First-principles data

intermetallic FeIr₆Cu [P4/mmm, No. 123], ε_[110] = -3.6%, uniaxial by PET-OMat-S (machine-learned potential) → E_strained − E_unstrained 24.64 meV per atom, longitudinal stress in uniaxial tension (+) or compression (−) -17.12 GPa
YLiO₂ (yttrium lithium oxide) [P6₃/mmc, No. 194] by MACE-MPA-0 (machine-learned potential) → frequency of the lowest Γ-point optical mode (negative values denote imaginary frequencies) 16.20 1/cm
VPdSi (vanadium palladium silicide) [Pnma, No. 62] by HSE03 → net spin moment 0.69 Bohr magnetons per atom
δ-TaNi₃, (001) in-plane biaxial strain of -0.5% by OFR2 → calculated E_gap 0.00 eV
Sc₄SnBiTe₂ (scandium tin bismuth telluride) [P2/m, No. 10] by HSE06 → cell volume per atom 25.8 A^3/atom
La₃CeCu₂O₈ (lanthanum cerium copper oxide) [Amm2, No. 38], 2 GPa by BEEF-vdW → cell volume per atom 14.2 A^3/atom
cubic double perovskite BYNO by PBEsol (remark: without LO-TO splitting) → maximum zone-center phonon frequency (no LO-TO splitting) 805 1/cm [expt.: highest zone-centre phonon = 806 cm⁻¹ (powder, Raman)]
intermetallic TaNi₂Al₅ [I4/mmm, No. 139] by SCAN+rVV10 → density of states N(E) averaged over approximately E_F ± 0.2 eV 0.276 states/eV per atom
V₄Co₅Sb₅ (vanadium cobalt antimonide) [I4̄, No. 82] by LDA → calculated E_g^dir 0.856 eV
Sn₂SbTeSe₃ [C2, No. 5] by PBEsol → density of states N(E) averaged over approximately E_F ± 0.4 eV 0.329 states/eV per atom
SeO2 [Pmc21], -2% biaxial strain in the (010) plane by r2SCAN+D3(BJ) → cell volume per atom 13.6 A^3/atom [expt.: unstrained SeO2 (P42/mbc): volume = 14.75 Å³/atom (286 K, diffraction)]
RbLiZrF6 [P312] by PET-MAD-S 1.6 (machine-learned potential) → cell volume per atom 17.1 A^3/atom